Simulation summary

| crystal | symmetry | system | theory | remark | theoretical band gap [eV] | lab value |
|---|---|---|---|---|---|---|
| TiBi | P2<sub>1</sub>3 | on the lattice of ZrBi | PBEsol+DMFT | - | 0.00 | - |
| NiCu<sub>4</sub> | P4<sub>2</sub>/m | - | GGA-PBEsol | - | 0.00 | Cu0.8Ni0.2 (alloy): band gap = 0 eV (metallic, no gap) |
| Fe6Al2SnPb3 | Imm2 | at 9 GPa | HSEsol | - | 0.00 | - |
| orthorhombic antiperovskite Ca<sub>3</sub>SiO | Pnma | +1% biaxial strain in the (010) plane | HSE06 | - | 0.60 | unstrained Ca3SiO (Pnma): band gap = 0.87 eV (powder, diffuse reflectance) |
| C<sub>10</sub>H<sub>10</sub>F<sub>6</sub>IN<sub>2</sub>P | C2/m | - | CAM-B3LYP | - | 7.79 | - |
| Cs<sub>2</sub>MgI<sub>4</sub> | P2<sub>1</sub>/m | - | HSE06 | - | 4.66 | - |
| MoCl<sub>3</sub> (molybdenum trichloride) | Pm-3m | - | AM05+SOC | doubtful: a missing or small moment may come from starting with too little spin, or none | 0.00 | - |
| VCoGe<sub>2</sub> | P4/nmm | +0.5% biaxial strain in the (001) plane | r²SCAN+SOC | - | 0.00 | - |